Computed values

[GGA-PBE] Mn4CoNi5 [P4/mmm]: magnetic moment = 2.01 Bohr magnetons per atom
[GGA-PBE] SnPt₂Se₆ [P3̄m1], uniaxially strained by -2.4% along [11̄00] (remark: doubtful): density of electronic states g(E) within roughly 0.2 eV on either side of the Fermi level = 0.152 states/eV per atom
[AM05] HfTa2Nb2Ge5 [R3m]: theoretical band gap Eg = 0.00 eV
[PW91] zinc-blende ZnS [F4̄3m]: V/N = 20.2 A^3/atom [lab value: volume = 20.51 Å³/atom (diffraction)]